{"compound": "MgTiF6", "space_group": "Fm-3m", "system": "constrained to the MgZrF6 lattice", "method": "HISS", "theoretical energy gap [eV]": 7.61}
{"compound": "Te2Se", "space_group": "R3m", "system": "P = 0.5 GPa", "method": "HSE06+D3(BJ)", "theoretical energy gap [eV]": 0.66}
{"compound": "B5N3PAs", "space_group": "Imm2", "method": "GFN1-xTB (tight binding)", "theoretical energy gap [eV]": 1.82}
{"compound": "PbGe8Si3", "space_group": "P3m1", "system": "applied [1-100]–[11-20] shear of +1.5%", "method": "HISS", "theoretical energy gap [eV]": 0.15}
{"compound": "LuTaS4", "space_group": "C2/c", "system": "+1.5% strain applied along the [001] axis", "method": "r2SCAN+SOC", "theoretical energy gap [eV]": 0.82}
{"compound": "Bi2Sb4O8Te", "space_group": "P-1", "method": "DD-r2SCANH+SOC", "theoretical energy gap [eV]": 2.36}
{"compound": "Zr3S2Se4", "space_group": "P-3m1", "system": "+1% biaxial strain in the (0001) plane", "method": "HISS", "theoretical energy gap [eV]": 1.43}
{"compound": "Zr2VCN", "space_group": "C2", "method": "HSE06", "theoretical energy gap [eV]": 0.00}
{"compound": "AlZrTa", "space_group": "Cmme", "method": "WC", "theoretical energy gap [eV]": 0.00}
{"compound": "A15 V3Pt", "space_group": "Pm-3n", "system": "-0.75% strain applied along the [110] axis", "method": "HISS", "theoretical energy gap [eV]": 0.00, "observed": "unstrained V3Pt (Pm-3n): band gap = 0 eV (a metal, no gap)"}
{"compound": "RhSn2", "space_group": "Fm-3m", "system": "-2% biaxial strain in the (001) plane", "method": "HSE06", "theoretical energy gap [eV]": 0.00, "observed": "unstrained RhSn2 (C16, I4/mcm): band gap = 0 eV (a metal, no gap)"}
{"compound": "AsP3O4F4", "space_group": "P1", "method": "rVV10", "theoretical energy gap [eV]": 3.70}
{"compound": "ZrHfGe2O8", "space_group": "Immm", "system": "P = 5 GPa", "method": "r2SCAN+SOC", "theoretical energy gap [eV]": 2.22}
{"compound": "L12 ZrIr3", "space_group": "Pm-3m", "system": "constrained to the ZrPt3 lattice", "method": "WC", "theoretical energy gap [eV]": 0.00}
{"compound": "Bi4SOSe2Cl4", "space_group": "Cm", "method": "DD-PBE0", "theoretical energy gap [eV]": 2.21}
{"compound": "SrMg2Zn2Ga2", "space_group": "R-3m", "method": "r2SCAN", "theoretical energy gap [eV]": 0.00}
{"compound": "MgCd2Zn2S5", "space_group": "Imm2", "method": "PBEsol", "theoretical energy gap [eV]": 1.62}
{"compound": "SnPb2CGe2", "space_group": "I-4m2", "system": "applied [001]–[110] shear of +3.6%", "method": "HSE06", "theoretical energy gap [eV]": 0.00}
{"compound": "LiMoOsGa", "space_group": "F-43m", "method": "r2SCAN+SOC", "theoretical energy gap [eV]": 0.00}
{"compound": "HfTi3Ga4Sb4", "space_group": "I4mm", "method": "r2SCAN+SOC", "theoretical energy gap [eV]": 0.00}
{"compound": "CdO", "space_group": "Fm-3m", "system": "-0.8% uniaxial strain along [001]", "method": "WC", "theoretical energy gap [eV]": 0.00, "observed": "unstrained CdO (Fm-3m): band gap = 0.8 eV"}
{"compound": "Cu2CdSiSe4", "space_group": "Pmn21", "system": "+3% uniaxial strain along [010], other dimensions held", "method": "M08-SO", "theoretical energy gap [eV]": 3.64}
{"compound": "V4NiPd", "space_group": "Cmmm", "system": "+1.5% biaxial strain in the (001) plane", "method": "LDA", "theoretical energy gap [eV]": 0.00}
{"compound": "SrSbN", "space_group": "P21/m", "method": "PBEsol", "theoretical energy gap [eV]": 0.00}